formula; space group; case; measured; functional; remark; result
GaHg₂CuSe₂S₂; P1; -; -; HSE06 hybrid DFT; -; calculated electronic band gap 0.7 eV
Ga₃Ti₂Hf; P3̄m1; -; -; r²SCAN+D3(BJ); -; DOS within ~0.2 eV of EF 0.805 states/eV per atom
ordered Ta₀.₇₅Nb₀.₂₅Pd₂; C2/m; -; -; DFT (PBEsol); without LO-TO splitting; highest-frequency Γ mode without LO–TO splitting 217 cm⁻¹
SnSi₆C; P4̄2m; +2.4% biaxial strain in the (001) plane; -; r2SCAN meta-GGA; -; "energy relative to the unstrained structure 10.84 meV/atom; ⟨σ∥⟩ (tension positive) 3.794 GPa"
Cu₂LaMg₂; I4/mmm; on the lattice of Mg2LaPt2; -; r2SCAN meta-GGA; -; resistivity ρ at 300 K 16 μΩ·cm
Sb2AsP9; P1; -; -; rev-vdW-DF2; -; formation energy from the elements 0.1 eV per atom
SiBiTe₃; P3̄1m; -; SiBiTe3 (R-3): band gap = 0.25 eV (infrared absorption edge); rVV10; -; calculated minimum direct energy gap 0.478 eV
2H-NbS2; P63/mmc; -; -; r²SCAN+D3(BJ); -; V/N 19 Å³ per atom
VNO₂F₆; Cmmm; -; -; r²SCAN+D3(BJ)-ATM; -; V/N 12 Å³ per atom
Cr2Co; Fd-3m; -0.5% biaxial strain in the (111) plane; -; HSE06 hybrid DFT; -; calculated electronic band gap 0.0 eV
NiAuAl2; P3m1; -; -; SevenNet-l3i5 (machine-learned potential); -; lowest zone-centre optic mode frequency (negative when imaginary) 61.15 cm⁻¹
PbBaF₄; P4/mmm; -; -; r2SCAN meta-GGA; -; effective mass of electrons 0.53 m_e
YBS₃; C2/m; -; -; HSE06 hybrid DFT; -; lowest zone-centre optic mode frequency (negative when imaginary) 104.2 cm⁻¹
4H-carborundum; -; -; SiC (51-layer polytype, R3m): volume = 10.34 Å³/atom (diffraction); GFN1-xTB (tight binding); -; V/N 11 Å³ per atom
Na₃SbS₂Se₂; Fmm2; -; -; HSE06 hybrid DFT; -; V/N 25 Å³ per atom
AlAuCa; P6̄2m; -; -; HISS; -; DOS within ~0.2 eV of EF 0.434 states/eV per atom